DFT results

Within r2SCAN+rVV10, GeBi2Ga2Te7 (P3m1) (at 6 GPa) is found to have a volume per atom of 26.7 Å³ per atom.
Sn2Cu2CeLa (P-6m2) was studied in PBEsol, where its maximum spin magnetic moment on a single atom equals 0.596 μ_B.
Within PBEsol, dolomite MgCaC2O6 is found to have a volume per atom of 10.6 Å³ per atom. In the lab, MgCaC2O6 (R-3) shows a volume of 10.72 Å³/atom (diffraction).
cubic perovskite RbPbCl3 (Pm-3m) (at 0.5 GPa) was studied in revPBE, where its calculated band gap E_g equals 2.12 eV.
Within HSE06@PBE, CaI2 (Pnnm) (-0.8% uniaxial strain along [010]) is found to have a calculated minimum direct band gap of 4.640 eV.
Within PET-OMat-S (machine-learned potential), Si2GeN4 (P21/m) (+1% uniaxial strain along [100]) is found to have a strain energy per atom of 0.872 meV per atom and a stress along the uniaxial loading direction (positive for tension) of 2.526 GPa.
chromite (FeCr2O4) was studied in PBEsol, where its magnetic moment equals 0.28 μB per atom. As measured, it has a saturation moment per atom of 0.12 μB (spinel).
Within r2SCAN, CoPdOSe (R3m) (remark: doubtful: it includes the strain energy of another functional's geometry) is found to have a heat of formation of -0.43 eV atom⁻¹.
AlGaY6N8 (P3m1) (on the lattice of In6GaAlN8) was studied in PBEsol, where its hole conductivity effective mass (directional harmonic mean) equals 1.359 m0.
Within PBEsol, nickel disilicide (Fm-3m) is found to have an a-axis length of 5.400 angstrom, a theoretical density of 4.846 g/cm3, a mean nearest-neighbour distance of 2.338 angstrom, a shortest center-to-vertex distance in the Si coordination polyhedron of 2.338 angstrom and a first-shell Si bond distance (max.) of 2.338 angstrom. As measured, it has a = 5.39 Å (fluorite) and a density of 4.83 g/cm³.
Within TPSS, a free-standing 2D crystal of gold(I) bromide (+6% uniaxial strain in its plane, at right angles to a shortest lattice vector, other dimensions held) is found to have an electron affinity χ of 3.19 eV.
RuFe7 (P-6m2) was studied in optB88-vdW, where its volume per atom equals 10.7 Å³ per atom.
Within HSE06@PBE, ordered Mg0.75Zn0.25O (Cmmm) (-3% biaxial strain in the (001) plane) is found to have a calculated band gap E_g of 5.59 eV.
BaCaSn2O6 (Amm2) (on the lattice of BaCaTi2O6) was studied in r2SCAN (remark: without LO-TO splitting), where its highest Γ-point phonon frequency equals 969 cm-1.
A free-standing 2D crystal of ZnCd2Cl6 (+1.2% biaxial strain in its plane) was studied in HSE06, where its E_vac − E_VBM equals 8.79 eV.
Al4TeSe2S (P3m1) (on the lattice of Ga4TeSe2S) was studied in HSE06@PBE, where its calculated minimum direct band gap equals 2.090 eV.
Hf2ScNaO6 (Pmm2) (at 1.5 GPa) was studied in PET-MAD-S 1.6 (machine-learned potential), where its volume per atom equals 13.5 Å³ per atom.
ordered Ge1.5Si1.5N4 (R3) was studied in RPBE (remark: doubtful), where its hole conductivity effective mass (directional harmonic mean) equals 1.551 m0.
Sn2SiGeO8 (Pmmm) (-0.5% biaxial strain in the (001) plane) was studied in AM05, where its CBM effective mass equals 0.19 m0.
Within r2SCAN, a free-standing 2D crystal of PtSnS2Se2 (+1% uniaxial strain in its plane, at right angles to a shortest lattice vector) is found to have an in-plane lateral strain of -0.199 %.
Ga2In2S3Se (P3m1) (+0.5% biaxial strain in the (0001) plane) was studied in PBE+D3(BJ), where its a-axis length equals 3.784 angstrom, its lattice parameter c equals 15.95 angstrom, its theoretical density equals 4.570 g/cm3, its mean nearest-neighbour distance equals 2.480 angstrom, its shortest center-to-vertex distance in the Ga coordination polyhedron equals 2.399 angstrom and its first-shell Ga bond distance (max.) equals 2.456 angstrom.
ordered Hg0.5Cd0.5Te (R3m) was studied in rev-vdW-DF2, where its volume per atom equals 36.5 Å³ per atom.
Within PBE, AlGa2P3 (P3m1) is found to have a hole conductivity effective mass (directional harmonic mean) of 0.238 m0.
Within SevenNet-0 (machine-learned potential), HfNiGeSi (Pmn21) (+1.2% biaxial strain in the (010) plane) (remark: doubtful: it relaxed to a cell whose proportions differ from the given one's by over 8%) is found to have a strain energy per atom of 2.053 meV per atom and a direction-averaged in-plane stress σ_ip (positive for tension) of 1.698 GPa.
Within PBE, Ba2ScTaO6 (P4/mmm) (remark: doubtful) is found to have a CBM effective mass of 0.45 m0.
cubic SrVO3 (Pm-3m) was studied in SevenNet-0 (machine-learned potential), where its volume per atom equals 11.9 Å³ per atom. Experiment gives SrVO3 (Pm-3m) a volume of 11.32 Å³/atom (diffraction).
AuCoFe2 (P4/mmm) (-4.5% biaxial strain in the (110) plane, other dimensions held) was studied in PBE, where its magnetic moment equals 1.74 μB per atom.
GaCu3Ni3Ta (Pmmm) (-2.4% uniaxial strain along [100], other dimensions held) was studied in PBEsol, where its mean density of states in a window of roughly ±0.2 eV centred on E_F equals 0.981 states/eV per atom and its strain energy per atom equals 7.015 meV per atom.
MgGeTe3 (Pm) was studied in rev-vdW-DF2, where its calculated minimum direct band gap equals 0.327 eV.
Within PBEsol, HfZr3O8 (Amm2) is found to have a CBM effective mass of 0.82 m0.
Cs2NaFeF6 (Fm-3m) (-4.5% biaxial strain in the (001) plane, other dimensions held) was studied in PBEsol, where its maximum spin magnetic moment on a single atom equals 4.109 μ_B and its direction-averaged in-plane stress σ_ip (positive for tension) equals -6.029 GPa.
Within PBE, rutile GeO2 (P42/mnm) (remark: doubtful) is found to have an average ε_∞ of 4.564 and a long-wavelength index of refraction (isotropic average) of 2.136. Experimentally, GeO2 (P42/mnm) has an electronic permittivity of 4.1 (in the basal plane) and a refractive index of 2.05 (tetragonal, rutile).